Simulation summary

Q: What does SevenNet-0 (machine-learned potential) give for simple cubic bismuth?
A: The mean atomic volume is 35.3 Å^3/atom.
Measurements on Bi (R-3m) find a volume of 35.07 Å³/atom (78 K, diffraction).